## double perovskite Sr$_{2}$AlTaO$_{6}$
MS2 results
calculated direct band gap: 3.95 eV

## ordered InSe$_{0.5}$S$_{0.5}$ [P3m1, trigonal]
HSE06 results
calculated direct band gap: 1.85 eV
bandgap calculated with spin–orbit coupling (SOC): 0.93 eV

## TiSi$_{6}$(BH$_{4}$)$_{4}$F$_{24}$ [R3, rhombohedral]
HSE06 results
calculated direct band gap: 5.54 eV

## Bi$_{2}$SF$_{4}$ [Cmc2$_{1}$, orthorhombic]
HSE06 results
calculated direct band gap: 2.95 eV
bandgap calculated with spin–orbit coupling (SOC): 2.26 eV

## CsZnAsO$_{4}$ [P2$_{1}$/c, monoclinic]
HSE06 results
calculated direct band gap: 5.19 eV
bandgap calculated with spin–orbit coupling (SOC): 5.12 eV

## K$_{2}$Y$_{4}$Sn$_{2}$S$_{11}$ [P4/ncc, tetragonal]
HSE06 results
calculated direct band gap: 2.38 eV
bandgap calculated with spin–orbit coupling (SOC): 2.37 eV

## LiTeO$_{3}$ [R3, rhombohedral]
HSE06 results
calculated direct band gap: 3.15 eV
bandgap calculated with spin–orbit coupling (SOC): 2.45 eV

## LaBiAl2O6 [Cmc21]
HSE06 results
calculated direct band gap: 4.48 eV

## Ag$_{4}$SCl$_{2}$ [Fd$\bar{3}$m, cubic]
HSE06 results
calculated direct band gap: 1.83 eV
bandgap calculated with spin–orbit coupling (SOC): 1.77 eV

## Fe$_{2}$SiO$_{4}$ spinel
HSE06 results
calculated direct band gap: 3.20 eV
crystal density: 4.85 g/cm³
E$_{hull}$ (compound itself excluded from the hull): 27 meV/atom
lab value: density 4.85 g/cm³ (spinel)

## AgBiI$_{4}$ [P2/c, monoclinic]
HSE06 results
calculated direct band gap: 2.90 eV
lab value: AgBiI4 (alloy, Fd-3m): smallest direct gap 1.8 eV (film, UV-vis absorption)

## Ba$_{2}$CeThO$_{6}$ [P2$_{1}$/c, monoclinic]
HSE06 results
calculated direct band gap: 4.11 eV

## V5O6 [P3112]
r2SCAN results
calculated direct band gap: 0.39 eV

## MgTiSi$_{2}$Te$_{6}$ [R3, rhombohedral]
HSE06 results
calculated direct band gap: 1.53 eV

## CaCdO$_{2}$ [I4$_{1}$/amd, tetragonal]
HSE06 results
calculated direct band gap: 3.51 eV
bandgap calculated with spin–orbit coupling (SOC): 2.52 eV
lab value: Cd0.5Ca0.5O (alloy, Fm-3m): optical gap 2.83 eV

## GeTeS [P2$_{1}$/c, monoclinic]
HSE06 results
calculated direct band gap: 1.99 eV
bandgap calculated with spin–orbit coupling (SOC): 1.76 eV